{"formula": "GaSc₂", "sg": "I4/mmm, No. 139", "xc": "MACE-MPA-0 (machine-learned potential)", "c44 [GPa]": 53.12, "Poisson's ratio (Voigt–Reuss–Hill average)": 0.293, "vL (polycrystal) [km/s]": 5.101, "transverse wave speed cT in a polycrystalline solid [km/s]": 2.758, "elastic-constant Debye temperature TD [K]": 330.6}
{"formula": "ordered In₀.₅Al₀.₅GaPBi", "sg": "Amm2, No. 38", "xc": "WC", "N(E) within ~0.4 eV of EF [states/eV per atom]": 0.111}
{"formula": "Ga3AlNAs3", "sg": "Pm", "case": "-0.5% biaxial strain in the (001) plane", "xc": "PBEsol", "lowest ω_opt(Γ) (< 0 if imaginary) [cm⁻¹]": 45.85}
{"formula": "alpha-GaAgO₂", "sg": "R-3m, No. 166", "case": "-3% uniaxial strain along [0001]", "xc": "PBEsol", "theoretical bandgap energy [eV]": 0.83, "expt.": "unstrained GaAgO2 (3-layer polytype, R-3m): band gap 2.5 eV (powder, diffuse reflectance)"}
{"formula": "ordered SrMgSi₀.₅Ge₀.₅", "sg": "Pmc2₁, No. 26", "xc": "PBEsol", "enthalpy of formation [eV atom⁻¹]": -0.50}
{"formula": "tetragonal WO₃", "sg": "P4/ncc, No. 130", "case": "-3% uniaxial strain along [110]", "xc": "r2SCAN", "energy relative to the unstrained structure [meV/atom]": 11.39, "uniaxial stress (tension positive) [GPa]": -9.458}
{"formula": "ordered TaTe₁.₅Se₀.₅", "sg": "P-3m1, No. 164", "xc": "rVV10", "volume [A^3/atom]": 27.0}
{"formula": "Zn₂Rh₂LaB", "sg": "P4/mmm, No. 123", "xc": "mBEEF", "N(E) within ~0.2 eV of EF [states/eV per atom]": 0.274}
{"formula": "HfGeSe", "sg": "P4/nmm", "xc": "PET-OMAD-S (machine-learned potential)", "arithmetic mean of the Voigt and Reuss shear moduli [GPa]": 68.17, "aggregate Young's modulus Y (VRH) [GPa]": 170.4, "c11 [GPa]": 184.0, "c12 [GPa]": 89.07, "c13 [GPa]": 70.46, "c33 [GPa]": 193.1}
{"formula": "ZnBeMg₂Se₄", "sg": "I-42m, No. 121", "xc": "PBEsol", "B0 [GPa]": 58}
{"formula": "CaGe₄O₉", "sg": "C2, No. 5", "xc": "PBEsol", "remark": "without LO-TO splitting", "ω_max(Γ) [cm⁻¹]": 864}
{"formula": "In₂AuPd", "sg": "P-3m1, No. 164", "case": "+3% biaxial strain in the (0001) plane", "xc": "PET-OMat-S (machine-learned potential)", "lowest ω_opt(Γ) (< 0 if imaginary) [cm⁻¹]": 67.51}
{"formula": "ordered Ga₀.₅Al₀.₅P₀.₅Sb₀.₅", "sg": "P3m1, No. 156", "xc": "vdW-DF3-opt2", "enthalpy of formation [eV atom⁻¹]": -0.28}
{"formula": "YInN2", "sg": "I-42d", "xc": "LDA", "theoretical min. direct gap [eV]": 1.606}
{"formula": "ordered ZnSe₀.₈Te₀.₂", "sg": "R3m, No. 160", "xc": "PET-OMAD-S (machine-learned potential)", "enthalpy of formation [eV atom⁻¹]": -0.60}
{"formula": "Ga₂AlZn₃Y₃La₃", "sg": "Imm2, No. 44", "xc": "HSE06", "volume [A^3/atom]": 25.2}
{"formula": "SnHg₄Se₅", "sg": "I4/mmm, No. 139", "xc": "PBEsol", "N(E) within ~0.2 eV of EF [states/eV per atom]": 0.332, "arithmetic mean of the Voigt and Reuss shear moduli [GPa]": 23.98, "aggregate Young's modulus Y (VRH) [GPa]": 64.41, "c11 [GPa]": 101.0, "c12 [GPa]": 59.87, "c13 [GPa]": 48.53}
{"formula": "GaIr₂Mg", "sg": "P4/mmm, No. 123", "case": "-0.75% biaxial strain in the (100) plane", "xc": "PBEsol", "N(E) within ~0.2 eV of EF [states/eV per atom]": 0.292, "mean carrier speed at the Fermi energy [10⁵ m/s]": 8.328, "energy relative to the unstrained structure [meV/atom]": 1.981, "⟨σ∥⟩ (tension positive) [GPa]": -3.038}
{"formula": "Al₃BSb₄", "sg": "R3m, No. 160", "xc": "MACE-MPA-0 (machine-learned potential)", "volume [A^3/atom]": 27.1}
{"formula": "CoMn", "sg": "Pmma, No. 51", "case": "at 2 GPa", "xc": "PBEsol", "volume [A^3/atom]": 9.9}
{"formula": "Ba₆Se₃TeS₂", "sg": "C2/m, No. 12", "case": "-2% biaxial strain in the (001) plane", "xc": "r2SCAN", "total (electronic + ionic) dielectric constant": 12.9}
{"formula": "HgAsP", "sg": "R3m, No. 160", "xc": "HSE06", "theoretical min. direct gap [eV]": 1.520}
{"formula": "Mn₂BaSb₂", "sg": "I4/mmm, No. 139", "case": "+2% uniaxial strain along [100]", "xc": "PBEsol", "remark": "not the ground state", "N(E) within ~0.2 eV of EF [states/eV per atom]": 0.874, "spin polarization near EF [%]": -43.25, "largest local magnetic moment (spin contribution) [Bohr magnetons]": 3.476, "energy relative to the unstrained structure [meV/atom]": 1.672, "uniaxial stress (tension positive) [GPa]": 1.115, "expt.": "unstrained Mn2BaSb2 (tetragonal ThCr2Si2-type, I4/mmm): ordered moment 3.83 μB (single crystal, for Mn, 6 K, single-crystal neutron diffraction)"}
{"formula": "Al₃NiLa", "sg": "I-4m2, No. 119", "xc": "PBEsol", "remark": "without LO-TO splitting", "ω_max(Γ) [cm⁻¹]": 399}
{"formula": "SrPt₂SiAl", "sg": "I-4m2, No. 119", "xc": "r2SCAN", "bulk resistivity at room temperature [uOhm cm]": 18.3}
{"formula": "GaAuHf", "sg": "F-43m, No. 216", "case": "+1% biaxial strain in the (001) plane", "xc": "PBEsol0", "theoretical min. direct gap [eV]": 1.859}
{"formula": "LaAuZn2", "sg": "R3m", "xc": "vdW-DF-C09", "N(E) within ~0.2 eV of EF [states/eV per atom]": 0.810, "mean carrier speed at the Fermi energy [10⁵ m/s]": 3.796}
{"formula": "CdHgS2", "sg": "Pmc21", "xc": "r2SCAN+rVV10", "volume [A^3/atom]": 25.3}
{"formula": "CaSb₂", "sg": "P2₁/m, No. 11", "xc": "r2SCAN", "volume [A^3/atom]": 29.5}
{"formula": "AlIn₃N₃As", "sg": "Cm, No. 8", "case": "on the lattice of In3AlN3P", "xc": "PBEsol", "lowest ω_opt(Γ) (< 0 if imaginary) [cm⁻¹]": 86.74}
{"formula": "ZnPd₂Ir", "sg": "I4/mmm, No. 139", "xc": "LDA", "N(E) within ~0.2 eV of EF [states/eV per atom]": 1.224, "mean carrier speed at the Fermi energy [10⁵ m/s]": 2.076}
{"formula": "GaZn₂Lu₃", "sg": "P4/mmm, No. 123", "case": "on the lattice of Y3Zn2Ga", "xc": "HSE06", "N(E) within ~0.2 eV of EF [states/eV per atom]": 0.481}